Calculated properties

* TaMo8 (space group I4/mmm, no. 139), at 4.5 GPa: r2SCAN lowest optical phonon at the zone centre (negative if imaginary) 130.0 cm⁻¹
* SrCaS2 (space group R-3m, no. 166): PBEsol elastic constant C13 37.51 GPa, elastic constant C33 97.16 GPa, elastic constant C44 46.06 GPa, Poisson's ratio (Hill average) 0.231, longitudinal speed of sound in a polycrystal 5.742 km/s, transverse speed of sound in a polycrystal 3.398 km/s
* Ca4CoCuAg2N2 (space group I4/mmm, no. 139), same cell size and shape as Sr4CoCuAg2N2: HSE06 magnetic moment 0.14 μB per atom
* elemental chlorine (space group Cmce, no. 64): rVV10 volume 25.5 Å³ per atom; vs experiment: volume = 28.35 Å³/atom (100 K, diffraction)